AsScSe2Te [R3m]; PBE+D3(BJ) (remark: doubtful: the gap is so narrow that the bands may be inverted); electron effective mass m*: 0.59 m_0
thenardite (Na₂SO₄) [No. 70], +4.5% biaxial strain in the (001) plane; WC (remark: doubtful); hole conductivity effective mass (directional harmonic mean): 7.369 m_0
Zr₂CaBaO₆ [No. 25]; PBEsol; E_form: -3.34 eV atom⁻¹
V₂ZnO₆ [No. 5], +2.4% biaxial strain in the (001) plane, other dimensions held; PBE0 (remark: doubtful: this method may have relaxed the cell to another structure than the given one); calculated minimum direct band gap: 4.814 eV [expt.: unstrained V2ZnO6 (C2/m): smallest direct gap 2.6 eV (powder, diffuse reflectance)]
Ta2Al3C4 [P63/mmc], -1% uniaxial strain along [1-100]; r2SCAN; lattice parameter a: 3.260 angstrom; c: 21.55 angstrom; volumetric mass density: 8.167 g cm⁻³; mean nearest-neighbour (NN) spacing: 2.042 angstrom; shortest Ta–neighbor distance in the first coordination shell: 2.197 angstrom; longest Ta bond length in the first coordination shell: 2.450 angstrom
SiSn [F-43m]; r2SCAN; calculated minimum direct band gap: 1.028 eV
Mn₂NCl [No. 115]; PBEsol; calculated band gap E_g: 0.00 eV
FeAuSe₂ [No. 38]; SevenNet-0 (machine-learned potential); lowest ω_opt(Γ) (< 0 if imaginary): -67.28 1/cm